Within HSE06@PBE, In substituting for Ga in GaAlSb2 (space group P-4m2) (1 in 8) is found to have a theoretical widest gap near the Fermi level of 1.021 eV and a theoretical gap between filled and empty levels of 1.021 eV.

Within DFT (LDA), a sheet of HfSTe (space group P3m1) (1 layer) is found to have a density of states within about 0.2 eV of the Fermi level of 0.246 states/eV per atom.

Within DFT (LDA), defect chalcopyrite cadmium selenogallate (space group I-4, no. 82) is found to have a volume of 24.6 Å³/atom. As measured, it has a volume of 25.28 Å³/atom (diffraction).

Within DFT-PBE, the (010) Na3Ag2Cl5 surface (space group Immm, no. 71) (d_slab = 8.3 Å) is found to have a theoretical smallest direct gap of 2.151 eV.

Within DFT-PBE, the (010) Ga4AlAs5 surface (space group Cm, no. 8) (d_slab = 8.2 Å) is found to have an ionization energy of 5.06 eV.

The (111) surface of Au3Li (space group Pm-3m) (9.2 Å film) was studied in PW91 (remark: doubtful), where its density of states within about 0.2 eV of the Fermi level equals 0.271 states/eV per atom.

the (11-20) CuPt-ordered InAlP2 surface (space group R3m, no. 160) (d_slab = 6.1 Å) was studied in DFT (LDA), where its electron affinity equals 4.95 eV.

MnFeCo (space group P3m1, no. 156) was studied in SevenNet-0 (machine-learned potential), where its elastic constant C44 equals 48.10 GPa, its Poisson's ratio (Hill average) equals 0.393, its longitudinal speed of sound in a polycrystal equals 7.064 km/s, its transverse speed of sound in a polycrystal equals 2.967 km/s and its elastic Debye temperature equals 451.8 K.

Within DFT-PBEsol, the V_N⁰ defect (site 7 of 8) in SiGe5N8 (space group Pm, no. 6) (28-atom supercell, referenced to the pure elements) (remark: doubtful) is found to have a formation energy of 3.02 eV.

Zn substituting for Ag (next to 3 Br and 3 Cl) in Ag3ClBr2 (space group P-3m1) (1 in 12) was studied in PBE+D4 (remark: doubtful: it includes the strain energy of another functional's geometry), where its substitution energy equals 0.27 eV.

Within DFT-PBEsol, the (11-20) CoPtSi4 surface (space group R-3m, no. 166) (d_slab = 7.7 Å) is found to have a work function of 5.09 eV.

The S_As defect (site 4 of 5) in Al2B3As5 (space group Cm, no. 8) (on 1 of 15 sublattice sites) was studied in DFT-r2SCAN, where its theoretical gap between filled and empty levels equals 0.000 eV.